First-principles data

When the lanthanum tin telluride La2SnTe in Cmcm is calculated with r2SCAN, the theoretical bandgap is 0.00 eV.

When a neutral O vacancy in NiGaCrO4 in P4122 is calculated with r²SCAN+U, the change in net magnetic moment per vacancy is 0.00 μ_B.

When orthorhombic CaPbO3 is calculated with r2SCAN, the bulk modulus B is 130 GPa.

We ran r²SCAN+rVV10 on KAsSe2 in Cc and found that its calculated density is 3.73 g/cc, its energy relative to competing phases is -16 meV atom⁻¹ and its cohesive energy (E_coh) is 3.06 eV per atom.

When the (100) surface of Ba3SrZr4O12 in I4/mmm is calculated with HSE06, as a correction to r²SCAN+rVV10 (remark: from the mean of two faces 1.5 eV apart), the IP_HSE06 is 5.44 eV and the HSE06 electron affinity is 0.72 eV.

When Ni3GeS in Pmc21 is calculated with r2SCAN, the total magnetic moment per atom is 0.00 Bohr magnetons per atom.

We ran HSE06 with spin-orbit coupling on GaSiO3 in P43212 and found that its theoretical bandgap is 4.40 eV.

When Ta4CN3 in Pm-3m is calculated with r2SCAN, the bulk modulus B is 351 GPa.

When Cu2GaSe2S in Cc is calculated with HSE06, the calculated density is 5.22 g/cc and the energy relative to competing phases is 53 meV atom⁻¹.

We ran G0W0 with spin-orbit coupling on alpha-BiNbO4 and found that its theoretical bandgap is 4.32 eV. Measurements on it find an optical gap of 3.08 eV (at an unstated temperature, by diffuse reflectance, on a polycrystal).

When the cesium lutetium zinc sulfide CsLuZnS3 in Cmcm is calculated with r2SCAN, the bulk modulus B is 33 GPa.

When layered α-LiAlO2 is calculated with HSE06 with spin-orbit coupling, the theoretical bandgap is 8.44 eV.

We ran HSE06 on TlSbP2S6 in P21 and found that its theoretical bandgap is 2.63 eV. As measured, it has a band gap of 2.34 eV (powder, diffuse reflectance).

We ran r2SCAN on intermetallic ThFe3Al2 in Cmmm and found that its square root of the Fermi-surface average of v_F² is 3.95 10⁵ m/s, its plasma frequency along the a axis is 4.18 eV, its b-axis plasma frequency is 4.15 eV and its ωp,c is 4.08 eV.

When Zn26BeO27 in F-43m is calculated with HSE06, the theoretical bandgap is 2.49 eV.

We ran BEEF-vdW, on RPBE's structures on the intermetallic Co2AlSn(110) surface in Fm-3m and found that its O adsorption energy (BEEF-vdW) is -0.75 eV.